Sr2ZrSnO6 (C2/m), neutral Zr-on-Sr antisite, 30-atom cell | HSE12s | computed largest energy gap near the Fermi level 2.879 eV | computed HOMO-LUMO gap 2.552 eV
Li2MnF5 (C2/c), neutral manganese vacancy (V(Mn)), 32-atom cell | DD-r2SCANH | computed largest energy gap near the Fermi level 5.222 eV | computed HOMO-LUMO gap 5.222 eV | total magnetization of the cell 3 μ_B | maximum site-projected spin moment 2.729 μ_B
CsMnBr3 (P6_3/mmc) | DD-r2SCANH (remark: not the ground state) | computed largest energy gap near the Fermi level 5.588 eV | computed HOMO-LUMO gap 5.588 eV | maximum site-projected spin moment 4.601 μ_B [lab value: ordered moment 3.3 μB (for Mn, neutron diffraction)]
UH2O4 (Cmce) | HISS | computed largest energy gap near the Fermi level 5.029 eV | computed HOMO-LUMO gap 5.029 eV
Ti2PtPdGe2 (Pm), neutral Ge vacancy (site 7 of 8), 48-atom cell | PBEsol | computed largest energy gap near the Fermi level 0.303 eV | computed HOMO-LUMO gap 0.000 eV
γ-Li3PS4, antimony replacing sulfur (Sb(S)) (site 1 of 3), 1 in 16 | HSE06 | computed largest energy gap near the Fermi level 1.550 eV | computed HOMO-LUMO gap 1.550 eV | total magnetization of the cell 1 μ_B
α-cristobalite GeO2, neutral germanium vacancy (V(Ge)), 24-atom cell | GW (G₀W₀@r2SCAN) | computed largest energy gap near the Fermi level 3.484 eV | computed HOMO-LUMO gap 3.484 eV [lab value: undoped GeO2 (rutile, P42/mnm): band gap 4.6 eV]
CuIn4AlSe8 (P-42m), sulfur replacing selenium (S(Se)) (next to 1 Al and 2 In), 12.5% S | DD-r2SCANH | computed largest energy gap near the Fermi level 1.464 eV | computed HOMO-LUMO gap 1.464 eV
CsNbP2O8 (C2/m), chlorine replacing oxygen (Cl(O)) (site 3 of 3), 1 in 24 | HSE06 | computed largest energy gap near the Fermi level 2.860 eV | computed HOMO-LUMO gap 1.673 eV | total magnetization of the cell 1 μ_B | maximum site-projected spin moment 0.533 μ_B
MgCdSe2 (P3m1) | B3PW91 | computed largest energy gap near the Fermi level 2.426 eV | computed HOMO-LUMO gap 2.426 eV
NaBeSb (P6_3/mmc), selenium replacing antimony (Se(Sb)), 1 in 8 | PBEsol | computed largest energy gap near the Fermi level 0.728 eV | computed HOMO-LUMO gap 0.000 eV
α-SrGeP2O8, antimony replacing phosphorus (Sb(P)), 1 in 8 | PBEsol (remark: doubtful: the cell isn't fully relaxed) | computed largest energy gap near the Fermi level 3.334 eV | computed HOMO-LUMO gap 3.334 eV
Bi2Si3O9 (P6_3/m), iridium replacing silicon (Ir(Si)), 1 in 6 | DD-RSH-CAM | computed largest energy gap near the Fermi level 4.536 eV | computed HOMO-LUMO gap 4.536 eV | total magnetization of the cell 1 μ_B | maximum site-projected spin moment 0.510 μ_B
Al3PAsSb (C222_1), gallium replacing aluminum (Ga(Al)) (next to 2 P and 2 Sb), 1 in 12 | PBEsol | computed largest energy gap near the Fermi level 1.138 eV | computed HOMO-LUMO gap 1.138 eV
K3Zn2F7 (I4/mmm), Rb substituting for K (12-fold site), 1 in 6 | HSE06 | computed largest energy gap near the Fermi level 6.549 eV | computed HOMO-LUMO gap 6.549 eV
MgSn4ZnO6, neutral zinc-on-tin antisite (Zn(Sn)) (site 2 of 4) in a sheet, 36-atom cell | HSE06 | computed largest energy gap near the Fermi level 3.187 eV | computed HOMO-LUMO gap 3.187 eV